Calculated properties

orthorhombic Na2ZnGe [No. 63], n-type conduction | HSE06 + spin-orbit coupling | Seebeck coefficient α for a doping density of 1e+18/cm³ at room temperature -25 μV/K | Seebeck coefficient α for a doping density of 1e+19/cm³ at room temperature -40 μV/K | Seebeck coefficient α for a doping density of 1e+20/cm³ at room temperature -87 μV/K | Seebeck coefficient α for a doping density of 1e+21/cm³ at room temperature -34 μV/K
cubic Ce3Ga [No. 221] | r²SCAN (remark: has imaginary modes; without LO-TO splitting) | maximum zone-center phonon frequency (no LO-TO splitting) 123 cm⁻¹
FeVSbO6 [P42nm], at 600 K | r2SCAN+U | lattice thermal conductivity 6.6 W/mK | isotopically pure lattice thermal conductivity 6.6 W/mK | lattice thermal conductivity at a grain size of 100 nm 5.1 W/mK | lattice thermal diffusivity 1.9 mm²/s | volumetric heat capacity at constant volume 3.56 MJ/(m³ K) | heat-capacity-weighted anharmonic linewidth (% of frequency) 3.6
chalcopyrite ZnGeP2, at a temperature of 300 K | r²SCAN | third-order force as a percentage of the second-order force for classical thermal displacements 16 | percentage of the inverse lifetime of heat-carrying phonons due to four-phonon collisions 9 | off-diagonal contribution to lattice thermal conductivity in percent 1
monoclinic Ba2SnS4 [No. 14] | r2SCAN+rVV10 and r2SCAN | conduction-band Fröhlich electron–phonon coupling constant 2.05 | electron polaron binding energy Ep 51 meV | polaron mass for electrons 0.69 m_0 | averaged LO-phonon energy ELO 24 meV
orthorhombic Ba2MgSbAs [No. 36], at a temperature of 600 K | r2SCAN+rVV10 | median phonon MFP for thermal transport 13 nm | v_median of heat-carrying phonons 1.8 km s⁻¹ | median lifetime of the phonons responsible for heat conduction 6.2 ps
hexagonal Hf4BiAsP2 [No. 187] | r²SCAN | ħω_p 2.5 eV | rms Fermi velocity √⟨v_F²⟩ 0.46 ×10⁶ m/s | density of states at the Fermi level for both spins 0.22 per eV per atom | electron-phonon coupling parameter λep 0.19 | transport e-ph coupling strength (λtr) 0.21 | energy below which phonons contribute 50% of the transport coupling constant λtr 14 meV
tetragonal YOs2Si2 [No. 139] | r²SCAN (remark: without LO-TO splitting) | maximum zone-center phonon frequency (no LO-TO splitting) 413 cm⁻¹
monoclinic AgVF6 [No. 12], hole-type charge carriers | HSE06 + spin-orbit coupling | Seebeck coefficient α for a doping density of 1e+18/cm³ at 900 K 844 μV/K | Seebeck coefficient α for a doping density of 1e+19/cm³ at 900 K 645 μV/K | Seebeck coefficient α for a doping density of 1e+20/cm³ at 900 K 447 μV/K | Seebeck coefficient α for a doping density of 1e+21/cm³ at 900 K 252 μV/K
orthorhombic CuScSnSeS2 [No. 63] | r²SCAN (remark: has imaginary modes; without LO-TO splitting) | maximum zone-center phonon frequency (no LO-TO splitting) 298 cm⁻¹
rhombohedral KLaTe2 [No. 166], at a temperature of 300 K | r2SCAN+rVV10 | frequency below which phonons contribute 50% of κL in 100 nm grains 52 cm⁻¹ | frequency below which phonons contribute 90% of κL in 100 nm grains 104 cm⁻¹
cubic Ir3Ge7 [No. 229], hole-type charge carriers | r2SCAN + spin-orbit coupling (remark: The undoped crystal's own electrons and holes change the coefficient by 10 μV/K or more up to 10²¹ per cm³ at 300 K, up to 10²¹ at 600 K and up to 10²¹ at 900 K, and the second set's often at heavier doping and lower temperature too. Those values hang on the overlap, and on giving electrons and holes the same relaxation time. HSE06 gives these bands no gap) | Seebeck coefficient α for a doping density of 1e+18/cm³ at 600 K 43 μV/K | Seebeck coefficient α for a doping density of 1e+19/cm³ at 600 K 43 μV/K | Seebeck coefficient α for a doping density of 1e+20/cm³ at 600 K 46 μV/K | Seebeck coefficient α for a doping density of 1e+21/cm³ at 600 K 39 μV/K
6R-PbI2 | r2SCAN+rVV10 | formation energy from the elements -0.73 eV atom⁻¹; vs experiment: PbI2 (P-3m1): formation enthalpy = -175.5 kJ/mol (standard enthalpy quoted from a thermochemical table)
orthorhombic Pb5Zr2Ti3O15 [No. 25] | r²SCAN | frequency of the strongest Raman-active phonon 160 cm⁻¹ | percent area of the most intense Raman band 15 | scattering efficiency of the most intense Raman band 630 ×10⁻⁹ per cm per sr | sum of the scattering efficiencies of all Raman lines 4200 ×10⁻⁹ per cm per sr | mean optical dielectric constant 5.81
tetragonal Na5ErMo4O16 [No. 88], at a temperature of 300 K | r²SCAN | lattice thermal conductivity 1.5 W/mK | isotopically pure lattice thermal conductivity 1.5 W/mK | lattice thermal conductivity at a grain size of 100 nm 1.2 W/mK | lattice thermal diffusivity 0.65 mm²/s | volumetric heat capacity at constant volume 2.28 MJ/(m³ K) | heat-capacity-weighted anharmonic linewidth (% of frequency) 3.8
Co(VO)2(PO4)2 [P21/c] | r2SCAN+U | per-axis rms displacement of Co atoms from equilibrium at 298 K 0.076 Å | per-axis rms displacement of V atoms from equilibrium at 298 K 0.064 Å | per-axis rms displacement of P atoms from equilibrium at 298 K 0.062 Å | per-axis rms displacement of O atoms from equilibrium at 298 K 0.090 Å
rhombohedral LiNbF6 [No. 148] | r²SCAN | αh 16.7 | averaged LO-phonon energy ELO 64 meV
3R-WS2 | r²SCAN | electron-phonon contribution to the band gap temperature coefficient at room temperature (fixed lattice) -0.19 meV/K | fixed-lattice el-ph contribution to ΔEg(ZPR) -36 meV | vibrational correction to the static bandgap at room temperature without lattice expansion -71 meV
wurtz-stannite Cu2MgSiSe4, hole-type charge carriers | r2SCAN + spin-orbit coupling | Seebeck coefficient α for a doping density of 1e+18/cm³ at room temperature 503 μV/K | Seebeck coefficient α for a doping density of 1e+19/cm³ at room temperature 309 μV/K | Seebeck coefficient α for a doping density of 1e+20/cm³ at room temperature 143 μV/K | Seebeck coefficient α for a doping density of 1e+21/cm³ at room temperature 63 μV/K
cubic Ag3TaSe4 [No. 215] | r²SCAN | powder d_eff 2.56 pm/V | maximum SHG coefficient d for parallel pump and harmonic polarizations 3.50 pm/V | refractive index 2.274 | Miller's rule coefficient Δ 0.035 pm/V
SrIn2O4 [Fd-3m] | r²SCAN | Sr phonon band center 155 cm⁻¹ | In phonon band center 168 cm⁻¹ | O phonon band center 394 cm⁻¹
rhombohedral Ti2Ru3Sb2 [No. 160], at a temperature of 600 K | r²SCAN | frequency at 50% cumulative lattice thermal conductivity 78 cm⁻¹ | frequency at 90% cumulative lattice thermal conductivity 170 cm⁻¹
cubic MgCuSn [No. 216] | r²SCAN | per-axis rms displacement of Mg atoms from equilibrium at 298 K 0.102 Å | per-axis rms displacement of Cu atoms from equilibrium at 298 K 0.090 Å | per-axis rms displacement of Sn atoms from equilibrium at 298 K 0.085 Å
GeAs4Se8 [F-43m] | r2SCAN+rVV10 | formation energy from the elements -0.13 eV atom⁻¹